First-principles data

triclinic TlCuF6 (#2) by r2SCAN meta-GGA -> theoretical density 6.24 g/cc, cohesive energy per atom 3.12 eV per atom
monoclinic LaNiReO6 (#11) by DFT (PBEsol) -> theoretical density 7.10 g/cc
tetragonal Tl6SBr4 (#128) by HSE06 hybrid DFT -> calculated electronic band gap 2.09 eV
monoclinic Be3(AsO4)2·2H2O (#15) by r2SCAN+rVV10 -> cell volume per atom 9.6 Å³/atom [expt.: volume 9.80 Å³/atom (120 K, diffraction)]